MgPb3S2SeTe in I4mm, uniaxially strained by +1.6% along [110], zero transverse strain
functional: r2SCAN0
E_onset (α = 10 μm⁻¹): 2.841 eV
reflectance at 589 nm: 30.84 %
n(589 nm): 3.498
optical constant k at λ = 589 nm: 0.000
n(193 nm): 1.458
optical constant k at λ = 193 nm: 2.179

Ag3LaSb2 in P-3m1
functional: SOGGA
lowest zone-center optical phonon frequency (negative if imaginary): 64.47 cm⁻¹

rhombohedral bismuth telluride in R-3m, +1.6% uniaxial strain parallel to [0001]
functional: LDA
strain energy: 0.902 meV per atom
longitudinal stress in uniaxial tension (+) or compression (−): 0.535 GPa

As2Na2Th in P-3m1
functional: PBEsol
total (electronic + ionic) dielectric constant: 21.7

eta-AuSn4 in Ccce, relaxed from Ccce
functional: r2SCAN
formation energy: 0.03 eV/atom
experiment: AuSn4 (η, PtSn4 type, Aea2): formation enthalpy -39.5 kJ/mol

Hf7Mg2O16 in R-3
functional: PBEsol
reciprocal of the direction-averaged inverse hole effective mass: 4.378 m_0

CaCdSe3Zn in Imm2
functional: PBEsol
m_e*: 0.15 m_0

lithium tetraselenophosphate (Li3PSe4) in I-42m
functional: PBEsol
remark: without LO-TO splitting
maximum zone-center phonon frequency (no LO-TO splitting): 423 cm⁻¹

Ca2CsRbSb2 in P4mm
functional: r2SCAN+D3(BJ)
remark: doubtful
reciprocal of the direction-averaged inverse hole effective mass: 2.693 m_0

Ag3Co2Cu3 in Amm2, +1.5% shear, axes [010] and [001]
functional: PBEsol
average DOS within approximately ±0.2 eV of the Fermi level: 1.014 states/eV per atom
spin polarization near the Fermi level: -70.81 %
maximum atom-resolved spin moment: 1.542 μB
strain energy: 0.714 meV per atom
shear component of the stress tensor: 1.155 GPa

GeNbO4 in Cmmm
functional: PBEsol+DMFT
largest persistent d-electron local moment in the paramagnet: 0.166 μB
max. d-shell μ_inst: 1.432 μB
quasiparticle mass enhancement 1/Z: 1.151

Ag2CuPbSe4 in I-4
functional: PBEsol
formation energy: -0.11 eV/atom

6H-zinc sulfide, -3% uniaxial strain parallel to [11-20]
functional: HSE06
remark: doubtful: the cell may not be fully relaxed
computed smallest direct gap: 3.217 eV
strain energy: 6.128 meV per atom
longitudinal stress in uniaxial tension (+) or compression (−): -3.721 GPa
experiment: unstrained ZnS (6H, P63mc): band gap 3.84 eV

Al3As8Ga2Sc3 in Cmm2
functional: PBEsol
reciprocal of the direction-averaged inverse hole effective mass: 1.273 m_0

CdK2Sb2Sr in P-4m2, in the unit cell of Rb2SrCdSb2
functional: AK13
m_e*: 0.35 m_0

HfZrMo4O16 in Pm, +0.8% biaxial strain in the (001) plane
functional: CAM-B3LYP
computed smallest direct gap: 8.119 eV

BiF6NO2 in Cmmm
functional: HLE17
computed band gap E_g: 3.42 eV

Al4Ir3Pt in Im-3m
functional: MACE-MPA-0 (machine-learned potential)
remark: doubtful: the cell is unstable against strain in DFT
G_Hill: 53.48 GPa
Young's modulus (Voigt–Reuss–Hill average): 149.4 GPa
elastic stiffness constant C11: 262.9 GPa
elastic stiffness constant C12: 229.5 GPa
elastic stiffness constant C44: 110.4 GPa
Poisson's ratio (Hill): 0.397

InNi2PdSb in P3m1
functional: HISS+SOC
volume: 16.1 Å³ per atom

AlCo7NiTa3 in P3m1
functional: r2SCAN
magnetic moment: 0.96 μ_B/atom

C6H15N3O7 in P2_1, at 3 gigapascals
functional: rVV10
lowest zone-center optical phonon frequency (negative if imaginary): 41.85 cm⁻¹

CdCo7O8 in P3m1
functional: MACE-MPA-0 (machine-learned potential)
remark: not the ground state; without LO-TO splitting
maximum zone-center phonon frequency (no LO-TO splitting): 530 cm⁻¹

Pb2FeNbO6 in Fm-3m
functional: r2SCAN
remark: not the ground state
density: 8.558 g/cm3
mean nearest-neighbour distance: 2.157 Å
a: 7.998 Å
average of the 6 shortest interatomic distances from the Nb site: 1.986 Å
experiment: PbNb0.5Fe0.5O3 (alloy, rhombohedral perovskite, R3m): density 8.47 g/cm³ (ceramic, 298 K, X-ray density, X-ray diffraction)

Al3AuSc2 in P3m1, in the unit cell of Sc2AuGa3
functional: r2SCAN
average DOS within approximately ±0.2 eV of the Fermi level: 0.357 states/eV per atom

LaCoGe in I41md
functional: SevenNet-l3i5 (machine-learned potential)
volume: 21.1 Å³ per atom
experiment: LaCoGe (P4/nmm): volume 20.60 Å³/atom (diffraction)

Ba4Br2ClGe2IN4 in P1
functional: r2SCAN
formation energy: -1.31 eV/atom

CuMg2O4Pb in Pmm2
functional: r2SCAN+rVV10
volume: 14.9 Å³ per atom

Ce2HfO6 in P-3m1, -3% uniaxial strain along [0001]
functional: LAK
computed band gap E_g: 1.88 eV

O3PbZn2 in Immm
functional: PBEsol
lowest zone-center optical phonon frequency (negative if imaginary): -147.4 cm⁻¹
average ε_∞: 7.090
mean long-wavelength refractive index: 2.663

BaNbO6Sb in P312
functional: HLE17
reciprocal of the direction-averaged inverse hole effective mass: 2.721 m_0
median photon energy of the optical transitions: 8.085 eV

C6H7N3O3 in P2_1/c, (001) in-plane biaxial strain of +1.6%
functional: RS-DDH
computed band gap E_g: 5.85 eV

HfMoNb in P3m1
functional: r2SCAN
speed of sound (longitudinal, polycrystalline): 4.547 km s⁻¹
transverse elastic wave velocity in the polycrystal: 2.018 km s⁻¹
Debye temperature from elastic wave velocities: 257.6 K